DFT results

Task: estimate the r2SCAN meta-GGA result for a monoclinic InSr₂Zn₂(201) slab [C2/c, #15].
Answer: WF 2.8 eV

Q: What does r2SCAN meta-GGA give for the (100) surface of FeSi-type RuSi [P213]?
A: The WF is 4.6 eV.

Q: What does r2SCAN+rVV10 give for the (041) surface of SmGaSb2 [C2221]?
A: The WF is 4.0 eV.

Task: estimate the r2SCAN+rVV10 result for a tetragonal CuTe₄Y₅(310) slab [I4/m, #87].
Answer: WF 3.3 eV

Q: What does r2SCAN meta-GGA give for an orthorhombic C₃NbTa₂(103) slab [Immm, #71]?
A: The WF is 3.6 eV.

Q: What does r2SCAN meta-GGA give for a tetragonal Co₄FeGa₃(110) slab [P4/mmm, #123]?
A: The WF is 4.8 eV.

Q: What does r2SCAN meta-GGA give for a tetragonal GaN₄Ti₈(310) slab [I4/m, #87]?
A: The WF is 3.8 eV.

Task: estimate the r2SCAN meta-GGA result for an orthorhombic LiN₃V₂(001) slab [Cmcm, #63].
Answer: WF 3.9 eV

Q: What does r2SCAN meta-GGA give for the (211) surface of LaAl3 [Pm-3m]?
A: The WF is 3.5 eV.

Q: What does r2SCAN meta-GGA give for the (100) surface of CaIn5O8 [F-43m]?
A: The WF is 3.8 eV.

Task: estimate the r2SCAN meta-GGA result for the (110) surface of Pt4Ag [I4/m].
Answer: WF 4.8 eV

Q: What does r2SCAN meta-GGA give for the (112) surface of Ta2Ga [I4/mcm]?
A: The WF is 4.2 eV.

Task: estimate the r2SCAN meta-GGA result for the (100) surface of Cu3Te2 [P4mm].
Answer: WF 5.0 eV

Q: What does r2SCAN meta-GGA give for an orthorhombic CuGe₂Pr(131) slab [Cmcm, #63]?
A: The WF is 3.9 eV.

Task: estimate the r2SCAN meta-GGA result for a rhombohedral Co₂Fe₇Lu₃(10-14) slab [R-3m, #166].
Answer: WF 3.4 eV

Q: What does r2SCAN meta-GGA give for a rhombohedral MoV₇(02-21) slab [R-3m, #166]?
A: The WF is 3.7 eV.

Q: What does r2SCAN meta-GGA give for a monoclinic BiIrO₄(100) slab [P2₁/c, #14]?
A: The WF is 4.9 eV.

Q: What does r2SCAN meta-GGA give for a monoclinic S₃Zr₂(131) slab [C2/m, #12]?
A: The WF is 3.8 eV.

Q: What does r2SCAN meta-GGA give for a hexagonal GeN₂Y₃(21-30) slab [P6₃/mmc, #194]?
A: The WF is 2.5 eV.

Task: estimate the r2SCAN meta-GGA result for the (015) surface of TaPt2 [Immm].
Answer: WF 5.0 eV

Q: What does GGA-PBEsol give for an alpha-Pt₂Si(101) slab?
A: The WF is 5.0 eV.
Experimentally, Pt2Si (I4/mmm) has a work function of 5.17 eV (photoemission in ultrahigh vacuum).

Q: What does r2SCAN+rVV10 give for a rhombohedral Al₃NiZr₂(02-21) slab [R-3m, #166]?
A: The WF is 4.0 eV.

Q: What does r2SCAN meta-GGA give for an orthorhombic Al₂FeMn(102) slab [Pmmm, #47]?
A: The WF is 4.5 eV.

Q: What does r2SCAN meta-GGA give for a monoclinic Ge₄Hf₄Ni(114) slab [C2/m, #12] (non-spin-polarized)?
A: The WF is 4.4 eV.

Q: What does r2SCAN meta-GGA give for an orthorhombic N₃SrZr₂(010) slab [Pnma, #62]?
A: The WF is 1.8 eV.

Q: What does r2SCAN meta-GGA give for a hexagonal Co₃Ni(10-10) slab [P6₃/mmc, #194]?
A: The WF is 4.8 eV.

Q: What does r2SCAN meta-GGA give for an orthorhombic Cu₅InLa(010) slab [Pnnm, #58]?
A: The WF is 3.2 eV.

Task: estimate the r2SCAN meta-GGA result for the (20-1) surface of Hf2TiN2 [C2/m].
Answer: WF 3.1 eV

Q: What does r2SCAN meta-GGA give for a tetragonal Fe₂LuSi₂(105) slab [I4/mmm, #139]?
A: The WF is 3.7 eV.

Task: estimate the r2SCAN meta-GGA result for a tetragonal AlHfZn₂(221) slab [P4/mmm, #123].
Answer: WF 4.2 eV

Task: estimate the GGA-PBEsol result for a tetragonal SSc₂(001) slab [P4/nmm, #129].
Answer: WF 3.6 eV

Q: What does r2SCAN meta-GGA give for the (131) surface of ZrSi2 [Cmcm]?
A: The WF is 4.3 eV.
As measured, ZrSi2 (Cmcm) has a work function of 3.8 eV (298 K).